First-principles data

| Crystal | Symmetry | Case | Theory | Remark | Average volume per atom [A^3/atom] | experiment |
|---|---|---|---|---|---|---|
| AgGaCl$_{3}$Br | P1, no. 1 | - | PET-OMAD-S (machine-learned potential) | - | 29.6 | - |
| FeIr$_{7}$ | Fm$\bar{3}$m, no. 225 | under 15 GPa pressure | AM05 | not the ground state | 13.1 | - |
| ordered Sc$_{0.5}$In$_{0.25}$Al$_{0.25}$N | R3m, no. 160 | - | DFT (PBEsol) | - | 10.8 | - |
| zinc-blende boron phosphide | - | -3.6% [001] uniaxial strain | GFN1-xTB (tight binding) | - | 11.7 | unstrained BP (F-43m): volume 11.68 Å³/atom (diffraction) |
| Ag2SiSe3 | Cmc21 | - | vdW-DF3-opt2 | - | 24.6 | - |
| monoclinic TaMoGe2Si2 | C2/m | - | MACE-MPA-0 (machine-learned potential) | - | 15.0 | - |
| ordered In$_{0.5}$Al$_{0.5}$GaPBi | Amm2, no. 38 | - | DFT (PBEsol) | - | 26.8 | - |
| Cs$_{2}$PdH$_{4}$ | P4$_{2}$/mnm, no. 136 | +3.6% [001] uniaxial strain | DFT (PBEsol) | - | 23.8 | - |
| ordered Cs$_{0.5}$Na$_{0.5}$AgSe | P$\bar{3}$m1, no. 164 | - | DFT (PBEsol) | - | 25.9 | - |
| PdPtB$_{2}$ | I$\bar{4}$m2, no. 119 | under 4.5 GPa pressure | HISS+SOC | - | 12.9 | - |
| In$_{3}$Al$_{4}$Sb$_{7}$ | R3m, no. 160 | - | DFT (PBEsol) | - | 31.4 | - |
| BAlAs$_{2}$ | Pmm2, no. 25 | - | SCAN+rVV10 | - | 17.8 | - |